DFT results

| Compound | Space group | Case | Method | Remark | Result | measured |
|---|---|---|---|---|---|---|
| HgSnS | P2_1/m, #11 | - | rMS-RPBEl | - | calculated band gap 0.0 eV | - |
| TiSnSe4 | P2/c | - | DFT (LDA) | - | volume 23 Å³ per atom | - |
| Ti3Mo4RuN8 | Cm, #8 | neutral O interstitial (O_i), 32-atom supercell, referenced to the pure elements | WC | doubtful: it includes the strain energy of another functional's geometry | formation energy 1.9 eV | - |
| Pt2Cu | P6_3/mmc, #194 | (0001) surface plane, 13.2-Å-thick slab | r²SCAN+D3(BJ)-ATM | - | calculated band gap 0.0 eV | - |
| V3W3Cr2 | - | thin film exposing the (010) face, ~8 Å slab cut parallel to {110} of the tetragonal parent structure, with Mo occupying the outermost V sites | HSE12s | - | calculated band gap 0.0 eV | - |
| RuIr3Co2 | P-1, #2 | - | PBEsol+SOC | not the ground state | density of states within about 0.4 eV of the Fermi level 1.252 states/eV per atom; largest spin moment on one atom 1.062 μB; largest orbital moment on one atom, in size 0.045 μB | - |
| Fe8Zn | I4/mmm, #139 | (110) surface plane, 11.9-Å-thick slab | optPBE-vdW | doubtful: it includes the strain energy of another functional's geometry | surface energy 2.6 J/m² | - |
| CoS | P-3m1, #164 | Bi incorporated on the Co sublattice (Bi_Co), 1 out of 18 | DFT-r2SCAN | doubtful: two programs disagree under PBEsol | net spin moment of the cell 28.3 μB | - |
| BaPdGa6 | P4/mmm, #123 | Li incorporated on the Pd sublattice (Li_Pd), 1 out of 4 | DFT-PBEsol | - | density of states within about 0.4 eV of the Fermi level 0.314 states/eV per atom | - |
| MnNi6Ga | P4/mmm | Fe substituting for Ni (next to 4 Mn and 8 Ni), 1 in 24 | DFT-PBEsol | - | density of states within about 0.4 eV of the Fermi level 1.084 states/eV per atom; spin polarisation near the Fermi level 4.88 %; net spin moment of the cell 21.27 μB; largest spin moment on one atom 2.907 μB | - |
| Cu2PSe4 | I-42m, #121 | (101) surface plane, 4.8-Å-thick slab | r²SCAN+SOC | - | calculated band gap 0.0 eV | - |
| Lu3Sc3Se4S4 | P-1, #2 | - | DFT-PBEsol | - | density of states within about 0.4 eV of the Fermi level 0.270 states/eV per atom; energy of mixing from Sc3Se2S2 and Lu3Se2S2 in the C2/m structure 6.753 meV/atom | - |
| Ba8Au2P | C2/m, #12 | (110) surface plane, 15.9-Å-thick slab | DFT-r2SCAN | - | density of states within about 0.2 eV of the Fermi level 1.030 states/eV per atom | - |
| MgScZr2 | Pmm2, #25 | neutral Zr monovacancy (V_Zr) (next to 2 Mg, 4 Sc and 6 Zr), 32-atom supercell, referenced to the pure elements | MACE-MPA-0 (machine-learned potential) | - | formation energy 2.0 eV | - |
| Ti3Ta2NbRu6 | P-3m1, #164 | W incorporated on the Ta sublattice (W_Ta), 1 out of 8 | DFT-r2SCAN | - | lattice constant a 4.398 Å; lattice constant c 10.79 Å; mean distance from the doped site to its 8 nearest neighbours 2.710 Å; change in volume per atom -0.212 % | - |
| Y3Cu4Si2 | C2/m, #12 | (001) surface plane, 7.7-Å-thick slab | r²SCAN+SOC | - | work function 3.6 eV | - |
| rock-salt ScN | Fm-3m, #225 | neutral N interstitial (N_i), supercell of 32 atoms, under scandium-rich conditions | rev-vdW-DF2 | doubtful: it includes the strain energy of another functional's geometry | formation energy 8.1 eV | - |
| Mg4YAg | Pmma, #51 | - | DFT-PBEsol | - | density of states within about 0.4 eV of the Fermi level 0.506 states/eV per atom | - |
| Y5Te | P4/mmm | (110) surface, 13.4 Å film | DFT-PBEsol | - | density of states within about 0.2 eV of the Fermi level 1.403 states/eV per atom | - |
| LiNb3O8 | P1 | neutral Nb vacancy (site 3 of 3), 36-atom cell | DFT-r2SCAN | - | calculated widest gap near the Fermi level 1.520 eV; calculated gap between filled and empty levels 1.103 eV | undoped LiNb3O8 (P21/c): band gap = 3.71 eV (powder, diffuse reflectance) |
| Cd3ZnS2Se2 | Amm2 | neutral Cd vacancy (next to 4 S and 2 Se), 32-atom cell | DFT-PBEsol | - | mean outward shift of the defect site's first shell of neighbours -0.052 Å; largest shift of a host atom 0.423 Å | - |
| TiMoVO6 | P4_2nm, #102 | (100) surface plane, 4.7-Å-thick slab | PBEsol+DMFT | - | largest lasting moment of a d shell in the paramagnet 1.273 μB; largest instantaneous moment of a d shell 1.872 μB; mass enhancement of the quasiparticles 3.386 | - |
| Fe5Ge3 | P63/mcm | Co substituting for Fe (8-fold site), 1 in 20 | DFT-HSE06 | - | substitution energy 0.1 eV | - |
| Sc4P3Te | P63/mmc | neutral Sc vacancy (3-fold site), 48-atom cell | DFT-r2SCAN | - | density of states within about 0.4 eV of the Fermi level 0.217 states/eV per atom | - |
| V5Cr4Zn | P4/mmm, #123 | (110) surface plane, 8.2-Å-thick slab | HISS | - | calculated band gap 0.0 eV | - |
| MnRh2Al | Fm-3m | (110) surface, 4.2 Å film | DFT-HSE06 | - | calculated band gap 0.0 eV | - |
| Nb3WPt2Al6 | R3m | - | AM05 | doubtful: it includes the strain energy of another functional's geometry | formation energy -0.6 eV per atom | - |
| AuCu7 | Fm-3m, #225 | neutral Au antisite on the Cu site (Au_Cu) (next to 12 Cu), supercell of 32 atoms | DFT-HSE06 | doubtful | density of states within about 0.4 eV of the Fermi level 0.232 states/eV per atom | - |
| Rh3In2S2 | R-3m, #166 | - | DFT-r2SCAN | - | volume 18 Å³ per atom | - |
| Sc6Zr2O | C2/m, #12 | (100) surface plane, 11.6-Å-thick slab | DFT-PBEsol | - | density of states within about 0.2 eV of the Fermi level 1.151 states/eV per atom | - |
| PtAg3 | Pm-3m, #221 | Sc incorporated on the Ag sublattice (Sc_Ag), 1 out of 24 | DFT-r2SCAN | - | lattice constant a 4.057 Å; mean distance from the doped site to its 12 nearest neighbours 2.861 Å; change in volume per atom 0.360 % | - |
| Li2HCl | R-3m | (11-20) surface, 5.0 Å film | DFT-PBEsol | - | ionization energy 5.0 eV | - |